When YBaF₅ (space group C2/c, no. 15) is calculated with DFT (r2SCAN), the shear modulus is 33 GPa and the Young's modulus is 86 GPa.

Experiment gives MgAgSb (I-4c2) a Young's modulus of 55 GPa (polycrystal, nanostructure, indentation). We ran r2SCAN+rVV10 on MgAgSb (space group I-4c2) and found that its shear modulus is 21 GPa and its Young's modulus is 58 GPa.